Compound & Symmetry & System & experiment & Functional & Remark & Theoretical band-gap energy [eV] \\
\hline
KMgBiBr$_6$ & P312 & - & - & AM05 & - & 3.35 \\
tetradymite (Bi2Te2S) & R-3m & +1.2% shear strain between [11-20] and [0001] & unstrained Bi2Te2S (R-3m): band gap = 0.22 eV (polycrystal, from the Seebeck coefficient against temperature) & rVV10 & doubtful: the gap is so narrow that the bands may be crossed or inverted & 0.14 \\
ordered Ga$_{0.4}$Al$_{0.6}$P$_{0.8}$As$_{0.2}$ & Imm2 & - & - & hybrid DFT (HSE06) & - & 2.18 \\
ordered Mg$_{0.5}$Hg$_{0.5}$BeTe$_2$ & P3m1 & - & - & evGW0@r²SCAN & - & 1.88 \\
Na$_2$MnSnS$_4$ & I$\bar{4}$ & - & NaSn0.5Mn0.5S2 (alloy, trigonal, R-3m): band gap = 0.7 eV & PBE0 & - & 3.78 \\
Pd2AgZn & P4/mmm & - & - & hybrid DFT (HSE06) & - & 0.00 \\
CaZn4Se4Te & Imm2 & +3% shear strain between [100] and [010] & - & DD-r²SCANH+SOC & - & 2.24 \\
HfZrO4 & Pmn21 & - & - & HSEsol & - & 4.56 \\
NaKSe & F$\bar{4}$3m & - & - & sX-LDA & - & 2.40 \\
V$_4$Rh$_4$Ga$_2$BiSb & I$\bar{4}$ & - & - & hybrid DFT (HSE06) & - & 1.14 \\
CoC2N2S2 & C2/m & at 1 GPa & CoC2N2S2 (C2/m) at ambient pressure: band gap = 3.2 eV (powder, diffuse reflectance) & PBEsol+DMFT & - & 2.50 \\
Pd$_2$AuZn$_3$ & P4/mmm & +1% biaxial strain in the (001) plane & - & DFT-PBEsol & - & 0.00 \\